InZn2Ti3 (#123) by HSE -> formation energy -0.16 eV per atom
AlTi2YC (#123) by r²SCAN -> formation energy -0.50 eV per atom
MgGa2SnO6 (R3) by GGA-PBEsol -> formation energy -2.03 eV per atom
Pb3Sn2SeTe4 (I4mm) by HSE -> formation energy -0.40 eV per atom
GaSb (#205) by LDA (remark: doubtful: it includes the strain energy of another functional's geometry) -> formation energy -0.04 eV per atom; vs experimental value: GaSb (F-43m): formation enthalpy -41.9 kJ/mol
NiCoZrSi2 (#119) by GGA-PBEsol -> formation energy -0.87 eV per atom
half-Heusler SnRhTa by RPA@r2SCAN -> formation energy -0.53 eV per atom
Cd4Se3Te (#8) by BEEF-vdW -> formation energy -0.56 eV per atom